DFT results

Crystal	Symmetry	Case	Theory	Remark	Top optical phonon [cm-1]	experimental value
rutile (titania)	-	biaxially strained by +0.75% in the (001) plane	DFT-PBE	without LO-TO splitting	765	unstrained TiO2 (rutile, P42/mnm): highest zone-centre phonon 826 cm⁻¹ (Raman)
Ag<sub>2</sub>H	P-3m1, No. 164	-	DFT-PBEsol	without LO-TO splitting	453	-
rock-salt lead(II) telluride	Fm-3m, No. 225	-1.5% [111] uniaxial strain	CHGNet 0.3.0 (machine-learned potential)	without LO-TO splitting	27	unstrained PbTe (rocksalt, Fm-3m): highest zone-centre phonon 25.81 cm⁻¹ (single crystal, 100 K, inelastic neutron scattering)
ordered InP<sub>0.8</sub>As<sub>0.2</sub>	R3m, No. 160	-	GFN1-xTB (tight binding)	without LO-TO splitting	349	-
RhPt	R-3m, No. 166	under +1.2% shear between [1-100] and [11-20]	PET-OMAD-S (machine-learned potential)	without LO-TO splitting	225	-
α-molybdenum disilicide	-	at p = 12 GPa	DFT-PBEsol	without LO-TO splitting	465	MoSi2 (I4/mmm) at ambient pressure: highest zone-centre phonon 440 cm⁻¹ (Raman scattering)
ordered Sn<sub>0.5</sub>Si<sub>0.5</sub>C	P-4m2, No. 115	biaxially strained by +3% in the (110) plane	MACE-MPA-0 (machine-learned potential)	without LO-TO splitting	609	-
CaCdF4	R-3m	on the lattice of PbCdF4	DFT-PBE	without LO-TO splitting	277	-